According to r2SCAN+D3(BJ)-ATM, a Ti₂WHfO₈(0 1 0) slab (No. 65) (10.0 Å film) has a work function of 4.1 eV.
According to PET-MAD-S 1.6 (machine-learned potential), In₃Ti₃Sc (No. 176) has a volume per atom of 20 Å^3/atom.
According to r2SCAN, substitutional Si on the Al site (next to 1 As and 3 P) in AlGa₂PAs₂ (No. 156) (1 in 8) has a lattice constant a of 3.959 Å, a cell parameter along the c axis of 19.33 Å and a relative change in mean atomic volume of -0.395 %.
At the v2-sregTM level, a Pd₈Ta(1 0 0) slab (No. 139) (4.1 Å film) shows a D(E) averaged from about 0.2 eV below to about 0.2 eV above EF of 1.264 states/eV per atom.
According to mBEEF, substitutional Sn on the Si site in PtCaSi (No. 198) (1 in 16) (remark: doubtful: it includes the strain energy of another functional's geometry) has a substitution energy E_sub of 0.6 eV.
According to PET-OMat-S (machine-learned potential), a neutral Ba-on-Ca antisite in BaCa (R-3m) (32-atom cell, Ca-rich) has a defect formation energy of -0.2 eV.
According to r2SCAN, a Ni₃PtFe₃(1 0 0) slab (No. 107) (6.4 Å film) (remark: doubtful: the cell's symmetry or starting geometry may have kept it from a lower structure) has a film thickness t from the outermost nuclear positions of 6.001 Å.
At the BLYP level, Fe₄NbZr (No. 216) shows a total magnetic moment per atom of 0.9 Bohr magnetons per atom.
According to r2SCAN+SOC, Hf₅Te₄ (No. 87) has a D(E) averaged from about 0.4 eV below to about 0.4 eV above EF of 0.555 states/eV per atom.
At the r2SCAN level, VMo₂WTe₈ (No. 156) shows a maximum atom-resolved spin moment of 1.238 μB.
According to r2SCAN, substitutional P on the Ge site in Sc₂GeTe (No. 194) (1 in 8) has a lattice constant a of 4.011 Å, a cell parameter along the c axis of 13.37 Å, an average nearest-neighbor distance at the 6-coordinate dopant site of 2.707 Å and a relative change in mean atomic volume of -0.853 %.
At the r2SCAN level, a neutral Cu vacancy in TlCuF3 (I4/mcm) (30-atom cell, from the pure elements) (remark: doubtful) shows a defect formation energy of 2.5 eV.
According to r2SCAN, the (010) surface of Na2Li2NpO5 (Cm) (9.0 Å film) has a maximum atom-resolved spin moment of 1.270 μB.
According to PBEsol, a neutral Ge vacancy (site 1 of 4) in Sn₅Ge₇ (No. 3) (24-atom cell) has a D(E) averaged from about 0.4 eV below to about 0.4 eV above EF of 0.299 states/eV per atom.
At the PET-OMat-S (machine-learned potential) level, Fe5Pt2PdNi2 (Pmmm) shows a lowest optical-branch frequency at the BZ center (negative for an imaginary mode) of 49.16 cm⁻¹.
At the HSE06 level, substitutional Sn on the Ga site (site 3 of 3) in Ga₄Zn₃Ca₂Si (No. 21) (1 in 12) shows a substitution energy E_sub of 0.6 eV.
At the HSE06 level, a neutral Pd antisite on the La site (18-fold site) in Ni₃PdLaB (No. 191) (36-atom cell, from the pure elements) (remark: doubtful: it includes the strain energy of another functional's geometry) shows a defect formation energy of 1.1 eV.
At the OFR2 level, a neutral Al antisite on the Nb site in Al₄Nb₂Y (No. 139) (28-atom cell) (remark: doubtful: the average over energy may be far from the value at the Fermi level itself, and can even change the other way) shows a D(E) averaged from about 0.4 eV below to about 0.4 eV above EF of 0.583 states/eV per atom.
According to HSE06, Sn₄AuAg₉ (No. 1) (middle pair) (remark: doubtful: it includes the strain energy of another functional's geometry) has a pair interaction energy E_int (negative values indicate attraction) of -0.005 eV.
At the HSE12s level, a ZnCu₂Au(1 1 0) slab (No. 25) (6.5 Å film) shows a work function of 4.6 eV.
According to PBEsol, substitutional Hf on the Sc site in NiRu₃Sc₂ (No. 166) (1 in 8) has a D(E) averaged from about 0.4 eV below to about 0.4 eV above EF of 0.867 states/eV per atom.
According to LDA, substitutional Cl on the F site in Cs₄HF₃ (No. 221) (1 in 12) has a computed widest band gap in the vicinity of the Fermi level of 2.441 eV and a computed E_gap (HOMO-LUMO) of 2.441 eV.
At the vdW-DF-C09 level, Cu₅Rh (No. 65) shows a D(E) averaged from about 0.2 eV below to about 0.2 eV above EF of 0.489 states/eV per atom.
According to PBEsol, substitutional As on the Ti site in baddeleyite-type titania (No. 14) (12.5% As) has a lattice constant a of 4.801 Å, a b lattice parameter of 4.832 Å, a cell parameter along the c axis of 5.051 Å, an average nearest-neighbor distance at the 7-coordinate dopant site of 2.051 Å and a relative change in mean atomic volume of 1.106 %.
According to LDA, a (001) film of Mg5In2Sn2 (about 12 Å thick (on the ordered crystal's own axes), with Cd for the outermost In) has a work function of 3.9 eV.
At the r2SCAN level, Ni5SnAs2 (Immm) shows a lattice constant a of 3.696 Å, a b lattice parameter of 5.200 Å, a cell parameter along the c axis of 11.18 Å, a D_calc of 8.691 g/cm3, an average nearest-neighbour interatomic distance of 2.357 Å and a shortest nearest-neighbor distance of 2.321 Å.
According to TM, Pb substituting for Ta (site 1 of 3) in TiTaC2 (P4mm) (1 in 12) has a D(E) averaged from about 0.4 eV below to about 0.4 eV above EF of 0.290 states/eV per atom.
According to r2SCAN+rVV10, copper tungsten selenide (No. 111) has a lattice constant a of 5.522 Å, a cell parameter along the c axis of 5.515 Å, a D_calc of 6.189 g/cm3, an average nearest-neighbour interatomic distance of 2.378 Å and an average nearest-neighbor distance around W (CN = 4) of 2.365 Å. When it is measured, a = 5.531, c = 5.552 Å (powder XRD).
At the mBEEF level, a neutral Te antisite on the Bi site in Bi₂MgTe₄ (No. 166) (28-atom cell, from the pure elements) (remark: doubtful: it includes the strain energy of another functional's geometry) shows a defect formation energy of 1.4 eV.
At the r2SCAN+SOC level, a Cu3Au-type SnPt₃(1 1 1) slab (11.6 Å film) shows a surface formation energy of 1.4 J/m^2.
At the r2SCAN+rVV10+SOC level, substitutional Rh on the W site in beta-tungsten diphosphide (1 in 12) shows a D(E) averaged from about 0.4 eV below to about 0.4 eV above EF of 0.188 states/eV per atom.
At the r2SCAN level, Sr substituting for La in CaLa2CoBi (P2/m) (1 in 12) shows a substitution energy E_sub of 0.7 eV.